[r²SCAN] yttrium niobium fluoride (YNbF6) [R3, no. 146]: calculated band gap = 0.97 eV
[a study of an altermagnet's splitting in HSE06 (with r²SCAN's k-mesh correction)] CuHgO2 [I41/a] (remark: from a coarse k-mesh): mean AM spin splitting at the HSE06 level = 0.084 eV
[r²SCAN+U] nickel oxide (Ni6O7) [P-1, no. 2]: volume per atom = 9.5 Å3/atom
[HSE] BeCN2 [Pna21, no. 33]: calculated band gap = 6.91 eV
[r²SCAN+rVV10] ScMgSbO5 [P21/c, no. 14]: net magnetization = 0.00 μ_B/atom
[GGA-PBEsol] Sc2Fe3Si [P63/mmc], (10-11) surface: surface energy per unit area = 2.32 J m⁻²
[HSE] magnesium beryllium oxide (MgBe3O4) [I-42m, no. 121]: net magnetization = 0.00 μ_B/atom
[r²SCAN+rVV10] HBO2 [Pca21, no. 29]: formation energy from the elements = -2.00 eV per atom [lab value: HBO2 (phase not stated): formation enthalpy -794.25 kJ/mol (298.15 K)]
[r²SCAN] In2Ge3N4 [P21/m, no. 11]: net magnetization = 0.00 μ_B/atom
[r²SCAN+rVV10] Tl2Te [P63/mmc]: volume per atom = 32.6 Å3/atom [lab value: Tl2Te (C2/c): volume 32.68 Å³/atom (293 K, diffraction)]
[r²SCAN+rVV10] bismuth selenide (Bi4Se5) [P-3m1, no. 164]: volume per atom = 28.7 Å3/atom
[r²SCAN] strontium calcium lutetium oxide (SrCaLu2O5) [P21/m, no. 11]: formation energy from the elements = -3.51 eV per atom